Relaxed structures from a DFT study of interstitial Mn in MoS2 (R3m)

They can include metastable forms and reference structures, such as a clean host or a free molecule. Learned potentials proposed many of the starting structures, and made any amorphous part.

A periodic cell (MnMo16S32, charge +3, net moment 4 μB), relaxed in HSE06 with forces of up to 0.23 eV/Å left:
49
Lattice="6.3508 -3.6667 -6.1949 0 7.3333 -6.1949 6.3508 3.6667 6.1949" pbc="T T T"
Mn 7.937 4.584 -9.229
S 6.294 3.635 -7.706
S 3.163 3.662 -7.722
S 4.755 6.415 -7.743
Mo 3.178 1.829 -6.185
Mo 6.352 1.805 -6.192
Mo 4.743 4.592 -6.187
Mo 7.941 4.579 -6.189
S 6.342 -1.821 -4.703
S 4.761 0.916 -4.658
S 7.941 0.906 -4.667
S 6.351 3.667 -4.67
S 9.53 3.667 -4.67
S 1.591 6.412 -4.693
S 4.76 6.429 -4.663
S 7.94 6.426 -4.677
S 11.121 6.428 -4.662
S 3.18 3.663 -4.649
S 3.19 1.838 -1.552
S 12.69 1.837 -1.551
S 7.941 -0.86 -1.521
S 6.353 1.846 -1.544
S 9.528 1.846 -1.543
S 1.589 4.578 -1.547
S 4.779 4.58 -1.535
S 7.94 4.588 -1.526
S 11.101 4.579 -1.534
S 3.235 7.303 -1.512
S 6.366 7.329 -1.527
S 4.775 10.082 -1.548
S 7.94 10.062 -1.543
Mo 3.184 -0.007 -0.033
Mo 6.332 0.008 -0.006
Mo 9.55 0.007 -0.005
Mo 7.941 2.744 -0.002
Mo 1.59 2.753 -0.039
Mo 4.787 2.756 -0.012
Mo 11.094 2.756 -0.011
Mo 3.178 5.472 0.002
Mo 6.353 5.496 0.009
Mo 7.94 8.224 0.007
Mo 4.787 8.258 0.008
S 3.189 1.845 1.492
S 6.357 1.836 1.53
S 9.523 1.835 1.531
S 4.769 4.583 1.536
S 7.94 4.579 1.539
S 6.35 7.329 1.546
Mo 6.347 3.659 6.163

A periodic cell (MnMo16S32, charge +2, net moment 5 μB), relaxed in DD-RSH-CAM with forces of up to 0.21 eV/Å left:
49
Lattice="6.3508 -3.6667 -6.1949 0 7.3333 -6.1949 6.3508 3.6667 6.1949" pbc="T T T"
Mn 7.94 4.583 -9.248
S 6.295 3.634 -7.697
Mo 3.178 1.832 -6.191
Mo 6.352 1.807 -6.189
Mo 4.742 4.593 -6.189
Mo 7.94 4.582 -6.18
S 6.333 -1.822 -4.709
S 4.756 0.916 -4.654
S 7.94 0.902 -4.659
S 3.174 3.658 -4.653
S 6.346 3.662 -4.661
S 9.535 3.663 -4.661
S 1.59 6.391 -4.709
S 4.753 6.423 -4.66
S 7.94 6.424 -4.662
S 11.128 6.423 -4.659
S 3.192 1.842 -1.558
S 12.688 1.842 -1.557
S 7.94 10.064 -1.556
S 4.763 -0.917 -1.549
S 7.94 -0.851 -1.503
S 6.356 1.846 -1.542
S 9.525 1.845 -1.542
S 1.589 4.581 -1.548
S 4.777 4.581 -1.541
S 7.94 4.584 -1.533
S 11.103 4.58 -1.54
S 3.233 7.301 -1.501
S 6.361 7.324 -1.54
S 9.519 7.324 -1.54
Mo 3.185 -0.006 -0.037
Mo 6.331 0.013 0.004
Mo 9.55 0.012 0.005
Mo 7.941 2.747 0.003
Mo 1.59 2.757 -0.037
Mo 4.789 2.761 -0.011
Mo 11.093 2.761 -0.01
Mo 3.179 5.473 0.006
Mo 6.353 5.499 0.004
Mo 7.941 8.221 -0.009
Mo 4.789 8.26 0.006
S 3.198 1.844 1.485
S 6.357 1.839 1.54
S 9.524 1.839 1.54
S 4.774 4.582 1.541
S 7.94 4.582 1.542
S 6.356 7.324 1.542
S 4.767 2.75 4.646
Mo 6.346 3.661 6.158

A periodic cell (MnMo16S32, charge +1, net moment 4 μB), relaxed in DD-RSH-CAM with forces of up to 0.17 eV/Å left:
49
Lattice="6.3508 -3.6667 -6.1949 0 7.3333 -6.1949 6.3508 3.6667 6.1949" pbc="T T T"
Mn 7.941 4.582 -9.228
S 4.754 0.915 -7.731
S 6.284 3.633 -7.69
Mo 3.175 1.835 -6.191
Mo 6.358 1.796 -6.186
Mo 4.719 4.606 -6.189
Mo 7.95 4.566 -6.186
S 6.334 -1.823 -4.714
S 4.756 0.914 -4.656
S 7.941 0.896 -4.657
S 3.169 3.657 -4.651
S 6.337 3.664 -4.668
S 9.547 3.659 -4.664
S 1.589 6.399 -4.713
S 4.745 6.427 -4.661
S 7.937 6.423 -4.671
S 11.134 6.425 -4.66
S 3.195 1.846 -1.555
S 12.685 1.844 -1.555
S 7.939 10.063 -1.555
S 4.758 -0.913 -1.55
S 7.937 -0.846 -1.499
S 6.355 1.846 -1.543
S 9.525 1.842 -1.54
S 1.59 4.581 -1.549
S 4.777 4.582 -1.538
S 7.941 4.58 -1.53
S 3.248 7.294 -1.498
S 6.362 7.321 -1.543
S 9.517 7.32 -1.545
Mo 3.189 -0.003 -0.039
Mo 6.309 0.025 0.006
Mo 9.567 0.016 0.007
Mo 7.94 2.745 0.002
Mo 1.589 2.76 -0.039
Mo 4.796 2.766 -0.012
Mo 11.089 2.764 -0.011
Mo 3.178 5.462 0.009
Mo 6.356 5.5 0.004
Mo 7.942 8.211 -0.013
Mo 4.805 8.269 0.007
S 3.196 1.845 1.481
S 6.355 1.842 1.541
S 9.525 1.839 1.54
S 4.776 4.579 1.54
S 7.941 4.579 1.538
S 6.362 7.324 1.543
S 4.767 2.751 4.645
Mo 6.339 3.662 6.156

A periodic cell (MnMo16S32, net moment 3 μB), relaxed in DD-RSH-CAM with forces of up to 0.33 eV/Å left:
49
Lattice="6.3508 -3.6667 -6.1949 0 7.3333 -6.1949 6.3508 3.6667 6.1949" pbc="T T T"
Mn 7.94 4.562 -9.216
S 4.754 0.916 -7.729
S 6.282 3.629 -7.701
S 1.591 6.41 -7.734
Mo 6.366 1.799 -6.185
Mo 4.725 4.607 -6.191
Mo 7.939 4.562 -6.189
S 6.335 -1.821 -4.705
S 4.754 0.916 -4.658
S 7.941 0.903 -4.651
S 3.169 3.658 -4.655
S 6.336 3.663 -4.669
S 9.544 3.665 -4.671
S 1.591 6.415 -4.721
S 7.941 6.422 -4.684
S 4.753 6.417 -4.644
S 11.128 6.418 -4.644
S 4.768 -0.925 -1.568
S 12.689 1.848 -1.551
S 7.94 -0.849 -1.502
S 3.192 1.849 -1.549
S 6.36 1.841 -1.542
S 9.519 1.842 -1.54
S 1.589 4.583 -1.549
S 4.774 4.583 -1.534
S 7.94 4.581 -1.537
S 3.246 7.297 -1.504
S 6.363 7.32 -1.544
S 9.517 7.321 -1.542
Mo 3.231 -0.001 -0.038
Mo 6.294 0.011 0.004
Mo 9.588 0.014 0.004
Mo 12.653 -0.005 -0.038
Mo 1.589 2.771 -0.032
Mo 4.801 2.759 -0.009
Mo 7.94 2.758 -0.001
Mo 11.083 2.758 -0.009
Mo 3.163 5.468 0.009
Mo 6.366 5.498 0.003
Mo 9.515 5.499 0.003
Mo 7.94 8.212 -0.013
Mo 4.808 8.274 0.004
S 3.196 1.845 1.489
S 6.364 1.839 1.541
S 9.517 1.84 1.54
S 4.775 4.583 1.537
S 7.94 4.579 1.542
S 6.362 7.325 1.542
S 4.762 2.742 4.627

A periodic cell (MnMo16S32, charge -1, net moment 2 μB), relaxed in DD-RSH-CAM with forces of up to 0.11 eV/Å left:
49
Lattice="6.3508 -3.6667 -6.1949 0 7.3333 -6.1949 6.3508 3.6667 6.1949" pbc="T T T"
Mo 6.379 3.685 -12.297
S 7.918 0.929 -7.775
S 3.168 3.691 -7.755
S 6.358 3.685 -7.756
S 9.547 3.696 -7.72
S 7.964 6.422 -7.72
S 11.075 6.397 -7.454
Mo 7.872 -0.889 -6.232
Mo 3.194 1.847 -6.234
Mo 6.346 1.847 -6.231
Mo 9.475 1.856 -6.237
Mo 4.764 4.59 -6.226
Mo 7.931 4.584 -6.196
Mo 3.158 7.295 -6.228
Mo 6.351 7.31 -6.232
S 4.77 0.944 -4.685
S 7.918 0.932 -4.697
S 3.197 3.67 -4.684
S 6.333 3.667 -4.682
S 4.761 6.419 -4.691
S 6.336 -1.788 -4.63
S 9.484 3.638 -4.641
S 1.621 6.391 -4.633
S 7.883 6.393 -4.642
S 11.085 6.399 -4.592
S 4.758 -0.916 -1.574
S 3.12 1.82 -1.575
S 6.396 1.839 -1.573
S 9.556 1.827 -1.554
S 7.979 4.604 -1.593
S 11.123 4.575 -1.563
S 6.354 7.356 -1.557
S 12.67 1.792 -1.526
S 4.772 4.562 -1.547
S 7.886 10.086 -1.523
Mo 4.75 2.651 -0.072
Mo 6.435 5.533 -0.052
Mo 11.113 2.749 -0.002
Mo 8.014 2.8 -0.047
Mo 7.933 8.251 0.001
Mo 9.453 0.098 0.091
Mo 4.82 8.139 0.091
S 4.777 4.656 1.445
S 2.997 1.749 1.534
S 6.494 1.784 1.499
S 7.977 4.605 1.492
S 9.53 1.923 1.587
S 6.422 7.277 1.588
Mn 4.74 2.693 2.708

A periodic cell (MnMo16S32, charge -2, net moment 1 μB), relaxed in DD-RSH-CAM with forces of up to 0.13 eV/Å left:
49
Lattice="6.3508 -3.6667 -6.1949 0 7.3333 -6.1949 6.3508 3.6667 6.1949" pbc="T T T"
S 7.903 0.93 -7.781
S 6.348 3.685 -7.761
S 9.515 3.674 -7.752
S 7.988 6.418 -7.708
S 11.112 6.367 -7.441
Mo 4.763 -0.896 -6.198
Mo 7.862 -0.872 -6.232
Mo 3.192 1.851 -6.233
Mo 6.335 1.851 -6.233
Mo 9.445 1.86 -6.24
Mo 4.763 4.595 -6.226
Mo 7.936 4.551 -6.2
Mo 3.162 7.303 -6.225
Mo 6.361 7.304 -6.226
Mo 6.384 -3.554 -6.107
S 7.903 0.936 -4.695
S 4.763 0.955 -4.683
S 3.2 3.668 -4.681
S 6.326 3.669 -4.681
S 1.605 6.381 -4.655
S 4.762 6.421 -4.689
S 7.918 6.383 -4.656
S 6.335 -1.739 -4.606
S 9.456 3.616 -4.621
S 11.112 6.374 -4.62
S 4.761 -0.909 -1.569
S 3.122 1.828 -1.566
S 6.399 1.831 -1.565
S 9.56 1.837 -1.555
S 12.666 1.836 -1.554
S 7.973 4.597 -1.587
S 11.114 4.585 -1.567
S 6.359 7.339 -1.558
S 9.527 7.351 -1.566
S 4.762 4.556 -1.538
S 7.883 10.084 -1.513
Mo 4.759 2.649 -0.063
Mo 8.016 2.795 -0.039
Mo 6.433 5.526 -0.045
Mo 7.939 8.215 -0.005
Mo 9.49 0.112 0.087
Mo 4.766 8.06 0.077
S 4.763 4.657 1.444
S 3.008 1.763 1.53
S 6.512 1.768 1.525
S 7.975 4.602 1.499
S 9.541 1.927 1.588
S 6.421 7.281 1.576
Mn 4.759 2.707 2.717

A periodic cell (MnMo16S32, charge +3, net moment 2 μB), relaxed in DD-RSH-CAM:
49
Lattice="6.3508 -3.6667 -6.1949 0 7.3333 -6.1949 6.3508 3.6667 6.1949" pbc="T T T"
Mn 7.919 4.588 -9.245
S 4.758 0.909 -7.727
S 6.32 3.647 -7.701
S 3.173 3.658 -7.734
Mo 3.181 1.83 -6.191
Mo 6.361 1.807 -6.193
Mo 4.75 4.594 -6.195
Mo 7.941 4.587 -6.169
S 6.358 -1.831 -4.701
S 4.763 0.919 -4.66
S 7.943 0.901 -4.667
S 3.178 3.665 -4.662
S 6.344 3.667 -4.663
S 9.538 3.666 -4.665
S 1.595 6.392 -4.712
S 4.748 6.426 -4.662
S 7.941 6.436 -4.653
S 11.135 6.426 -4.66
S 4.768 -0.915 -1.553
S 3.193 1.837 -1.556
S 12.688 1.837 -1.553
S 1.588 4.579 -1.554
S 7.94 10.061 -1.56
S 7.942 -0.853 -1.496
S 6.351 1.844 -1.532
S 9.528 1.843 -1.531
S 4.771 4.576 -1.534
S 7.94 4.58 -1.526
S 3.208 7.318 -1.511
S 6.355 7.325 -1.539
Mo 3.185 -0.014 -0.043
Mo 6.333 0.008 0.008
Mo 9.551 0.009 0.009
Mo 7.94 2.745 0.007
Mo 1.592 2.752 -0.044
Mo 4.78 2.754 -0.004
Mo 11.099 2.754 -0.003
Mo 3.17 5.477 -0.002
Mo 6.349 5.496 0.003
Mo 7.94 8.22 -0.012
Mo 4.781 8.26 0.001
S 3.175 1.828 1.495
S 6.352 1.841 1.541
S 9.528 1.841 1.542
S 4.765 4.588 1.533
S 7.94 4.587 1.536
S 6.353 7.332 1.533
S 4.766 2.753 4.645
Mo 6.35 3.653 6.156

A periodic cell (MnMo16S32, charge -3), relaxed in DD-RSH-CAM with forces of up to 0.15 eV/Å left:
49
Lattice="6.3508 -3.6667 -6.1949 0 7.3333 -6.1949 6.3508 3.6667 6.1949" pbc="T T T"
S 7.925 0.919 -7.753
S 6.358 3.674 -7.743
S 11.113 6.41 -7.732
Mo 7.931 -0.884 -6.215
Mo 6.347 1.834 -6.212
Mo 9.485 1.824 -6.218
Mo 4.763 4.59 -6.21
Mo 7.956 4.593 -6.208
Mo 11.114 4.555 -6.168
Mo 0.025 7.341 -6.167
Mo 3.192 7.305 -6.227
Mo 6.333 7.305 -6.229
Mo 9.5 7.342 -6.167
S 6.355 -1.81 -4.66
S 4.762 0.92 -4.674
S 7.924 0.92 -4.657
S 9.509 3.642 -4.662
S 3.171 3.671 -4.684
S 6.354 3.671 -4.683
S 1.612 6.416 -4.66
S 4.763 6.417 -4.667
S 7.912 6.416 -4.661
S 11.112 6.411 -4.66
S 4.76 -0.924 -1.565
S 7.95 4.587 -1.56
S 7.958 -0.909 -1.547
S 0.005 1.819 -1.533
S 3.176 1.835 -1.538
S 6.345 1.836 -1.539
S 9.519 1.82 -1.533
S 4.761 4.58 -1.53
S 11.113 4.579 -1.55
S 3.192 7.334 -1.538
S 6.33 7.334 -1.538
S 9.516 7.342 -1.549
Mo 4.76 2.742 -0.019
Mo 11.114 2.743 -0.009
Mo 7.945 2.784 -0.023
Mo 6.392 5.488 -0.024
Mo 9.53 5.501 -0.018
Mo 7.919 8.26 -0.013
S 9.519 1.858 1.534
S 7.952 4.586 1.538
S 6.366 7.306 1.532
S 3.131 1.811 1.642
S 6.392 1.812 1.64
S 4.762 4.627 1.642
Mn 4.764 2.737 2.551
S 7.915 2.759 4.648

A periodic cell (MnMo16S32, charge -3), relaxed in DD-RSH-CAM with forces of up to 0.18 eV/Å left:
49
Lattice="6.3508 -3.6667 -6.1949 0 7.3333 -6.1949 6.3508 3.6667 6.1949" pbc="T T T"
S 7.892 0.911 -7.795
S 6.351 3.67 -7.751
S 9.539 3.718 -7.729
S 1.595 6.4 -7.738
S 7.926 6.4 -7.739
S 11.108 6.452 -7.453
Mo 4.762 -0.889 -6.21
Mo 7.874 -0.887 -6.234
Mo 6.333 1.827 -6.231
Mo 9.398 1.865 -6.243
Mo 1.607 4.58 -6.194
Mo 4.763 4.576 -6.22
Mo 7.917 4.583 -6.193
Mo 3.183 7.287 -6.219
Mo 6.34 7.286 -6.22
Mo 0.133 7.364 -6.116
Mo 9.383 7.377 -6.116
S 4.764 0.937 -4.68
S 7.897 0.914 -4.677
S 3.2 3.65 -4.681
S 6.327 3.65 -4.681
S 4.762 6.404 -4.675
S 6.331 -1.772 -4.645
S 9.476 3.649 -4.635
S 1.664 6.369 -4.618
S 7.858 6.37 -4.618
S 11.108 6.44 -4.622
S 4.761 -0.928 -1.57
S 3.136 1.824 -1.563
S 6.386 1.827 -1.561
S 7.987 4.58 -1.603
S 11.115 4.581 -1.576
S 9.525 7.338 -1.557
S 9.552 1.816 -1.546
S 12.674 1.812 -1.54
S 4.764 4.596 -1.524
S 6.34 7.385 -1.542
Mo 4.756 2.667 -0.067
Mo 6.484 5.535 -0.052
Mo 8.006 2.784 -0.043
Mo 9.546 5.494 -0.037
Mo 4.774 8.172 0.082
S 4.764 4.709 1.436
S 3.008 1.752 1.549
S 6.498 1.764 1.529
S 7.982 4.582 1.515
S 9.542 1.9 1.553
S 6.405 7.313 1.566
Mn 4.754 2.759 2.692

A periodic cell (MnMo16S32, charge +3, net moment 4 μB), relaxed in DD-RSH-CAM with forces of up to 0.12 eV/Å left:
49
Lattice="6.3508 -3.6667 -6.1949 0 7.3333 -6.1949 6.3508 3.6667 6.1949" pbc="T T T"
Mn 7.938 4.585 -9.254
S 4.755 0.918 -7.732
S 7.94 0.921 -7.742
S 6.297 3.637 -7.681
S 3.171 3.661 -7.727
S 4.766 6.411 -7.742
Mo 3.18 1.83 -6.189
Mo 6.353 1.804 -6.184
Mo 4.742 4.592 -6.179
Mo 7.941 4.58 -6.163
S 6.334 -1.818 -4.724
S 4.756 0.911 -4.659
S 7.941 0.894 -4.664
S 3.171 3.662 -4.652
S 6.343 3.663 -4.652
S 9.538 3.663 -4.652
S 1.59 6.4 -4.718
S 4.746 6.434 -4.659
S 7.941 6.434 -4.654
S 11.135 6.434 -4.659
S 3.193 1.84 -1.567
S 12.687 1.84 -1.566
S 7.94 10.061 -1.561
S 7.94 -0.857 -1.492
S 6.357 1.838 -1.543
S 9.523 1.838 -1.543
S 4.774 4.585 -1.537
S 7.94 4.585 -1.527
S 3.232 7.304 -1.486
S 6.358 7.328 -1.532
S 4.763 10.078 -1.547
Mo 1.59 2.755 -0.051
Mo 3.186 -0.008 -0.047
Mo 6.332 0.008 0.006
Mo 9.55 0.008 0.007
Mo 7.941 2.742 -0.002
Mo 4.789 2.756 -0.021
Mo 11.092 2.756 -0.02
Mo 3.178 5.471 0.011
Mo 6.35 5.497 0.006
Mo 7.94 8.222 -0.006
Mo 4.788 8.259 0.016
S 3.197 1.848 1.471
S 6.354 1.844 1.533
S 9.526 1.844 1.534
S 4.774 4.577 1.535
S 7.94 4.581 1.534
S 6.359 7.328 1.543
Mo 6.345 3.658 6.149

A periodic cell (MnMo16S32, charge -1, atomic moments summing to 1.9 μB), relaxed in r2SCAN+rVV10 with forces of up to 0.35 eV/Å left:
49
Lattice="6.3508 -3.6667 -6.1949 0 7.3333 -6.1949 6.3508 3.6667 6.1949" pbc="T T T"
Mo 6.378 3.676 -12.336
S 6.361 3.674 -7.769
S 11.107 6.407 -7.634
Mo 7.918 -0.896 -6.223
Mo 6.348 1.832 -6.222
Mo 9.492 1.838 -6.226
Mo 4.764 4.584 -6.218
Mo 7.943 4.588 -6.199
Mo 3.175 7.3 -6.227
Mo 6.348 7.3 -6.23
Mo 11.123 4.542 -6.138
Mo 9.488 7.352 -6.139
S 4.764 0.927 -4.66
S 7.922 0.923 -4.658
S 3.183 3.663 -4.661
S 6.344 3.662 -4.663
S 4.763 6.407 -4.664
S 6.35 -1.803 -4.628
S 9.497 3.643 -4.628
S 1.612 6.404 -4.625
S 7.903 6.403 -4.625
S 11.108 6.412 -4.602
S 4.761 -0.925 -1.588
S 7.961 -0.914 -1.557
S 3.172 1.831 -1.567
S 6.349 1.838 -1.564
S 9.53 1.811 -1.552
S 1.575 4.587 -1.591
S 4.763 4.586 -1.564
S 7.951 4.592 -1.592
S 11.114 4.572 -1.577
S 6.334 7.347 -1.551
S 9.515 7.343 -1.574
S 3.193 7.346 -1.547
Mo 4.753 2.748 -0.029
Mo 11.112 2.743 -0.006
Mo 7.97 2.775 -0.027
Mo 6.39 5.51 -0.029
Mo 9.531 5.501 -0.028
Mo 7.929 8.256 -0.004
S 7.959 4.592 1.535
S 3.07 1.774 1.589
S 6.447 1.792 1.577
S 9.527 1.866 1.573
S 4.771 4.697 1.579
S 6.381 7.312 1.572
Mn 4.758 2.745 2.593
S 7.908 2.755 4.638
S 6.346 5.478 4.645
